Computed values

InAlP2, (11-20) film, about 8 Å thick ({110} on the underlying cubic axes), with As for the outermost P / DFT (PBE) / theoretical min. direct gap: 1.692 eV
aluminium arsenide (AlAs), slab cut parallel to the (10$\bar{1}$0) plane, ca. 14 Å thick, outermost arsenic exchanged for phosphorus / hybrid DFT (HSE06) / theoretical VBM–CBM gap: 2.24 eV
orthorhombic elemental gallium (Ga) [No. 64] / optB86b-vdW / density of states within about 0.2 eV of the Fermi energy: 0.217 states/eV per atom
monoclinic Sn$_{3}$GeSi$_{8}$ [No. 8] / DFT (PBEsol) / volume: 23.4 Å³ per atom
orthorhombic GaAu [No. 62], (001) surface plane, film thickness 16.1 Å / optB88-vdW / work function φ: 4.42 eV
monoclinic PbSiCSn [No. 8] / SevenNet-0 (machine-learned potential) / highest Γ-point phonon frequency of the simulation cell: 818.2 cm^-1
trigonal GaCaGeH [No. 156], (11$\bar{2}$0) surface plane, film thickness 10.4 Å / revPBE / E$_{vac}$ − E$_{VBM}$: 4.03 eV
monoclinic ZnSn$_{5}$O$_{6}$ [No. 6], 2D slab, layer number N = 1 / HSE06@PBE / theoretical VBM–CBM gap: 3.48 eV
orthorhombic Ni$_{2}$CoB$_{3}$ [No. 38], neutral missing boron atom (site 1 of 4), supercell size: 36 atoms / DFT (PBE) / density of states within about 0.4 eV of the Fermi energy: 0.456 states/eV per atom
trigonal ordered Ga$_{0.5}$Al$_{0.5}$N [No. 156], (11$\bar{2}$0) surface plane, film thickness 6.3 Å / DFT (PBE) / electron affinity χ: 3.67 eV
ScInSe3 [P3m1], sheet, 2 layers / DFT (r2SCAN) (remark: doubtful: the k-mesh, or the interpolation on it, may be too coarse) / work function φ: 3.81 eV
δ-TiH2 [Fm-3m], (110) surface, 10.8 Å film / DFT (r2SCAN) / work function φ: 3.11 eV
Ag3PS4 [Pmn21] / MACE-MPA-0 (machine-learned potential) / volume: 22.2 Å³ per atom [expt.: volume 21.32 Å³/atom (diffraction)]
trigonal In$_{2}$CS [No. 156] / DFT (PBE) (remark: doubtful) / arithmetic mean of the Voigt and Reuss shear moduli: 27.14 GPa / VRH-averaged elastic modulus E: 70.70 GPa / elastic constant C$_{11}$: 117.9 GPa / elastic constant C$_{12}$: 48.48 GPa / elastic constant C$_{13}$: 24.61 GPa / elastic constant C$_{33}$: 109.2 GPa
ordered Sn$_{0.5}$Ge$_{0.5}$STe$_{0.75}$Se$_{0.25}$, 2D slab / DFT (PBEsol) (remark: doubtful: it includes the strain energy of another functional's geometry) / E$_{f}$: -0.14 eV per atom
orthorhombic caesium lead bromide (CsPbBr$_{3}$) [No. 62], (010) surface plane, film thickness 4.5 Å / HSE06@PBE / electron affinity χ: 2.35 eV
hexagonal SrNaP [No. 189], (10$\bar{1}$0) surface plane, film thickness 20.0 Å / PBE0@PBE / electron affinity χ: 1.64 eV
ZrTiO4 [P21212], (010) surface, 12.8 Å film / HSE03 / E$_{vac}$ − E$_{VBM}$: 7.51 eV
trigonal Sc$_{5}$YN$_{6}$ [No. 164] / DFT (PBE) / unit-cell parameter a: 3.243 Å / cell length c: 15.88 Å
TaWMo2P4 [Amm2, #38] / DFT (r2SCAN) / density of states within about 0.4 eV of the Fermi energy: 0.429 states/eV per atom
cubic boron nitride (BN) [No. 216] / r2SCAN+rVV10 (remark: doubtful: it includes the strain energy of another functional's geometry) / E$_{f}$: -1.43 eV per atom [expt.: formation enthalpy -266.9 kJ/mol (powder, 298.15 K, fluorine bomb calorimetry)]
tetragonal Ta$_{2}$AgSb$_{3}$ [No. 115], neutral missing antimony atom (5-fold site), supercell size: 24 atoms / DFT (PBEsol) / density of states within about 0.4 eV of the Fermi energy: 0.595 states/eV per atom
CuAl2-type chromium diantimonide [No. 140], (101) surface plane, film thickness 6.5 Å / DFT (r2SCAN) / density of states within about 0.2 eV of the Fermi energy: 0.518 states/eV per atom / spin polarization around the Fermi energy: 14.05 % / largest local magnetic moment (spin contribution): 3.465 Bohr magnetons
hexagonal SnNi$_{3}$ [No. 194], (0001) surface plane, film thickness 8.4 Å / PET-OMat-S (machine-learned potential) / specific surface energy: 1.40 J/m²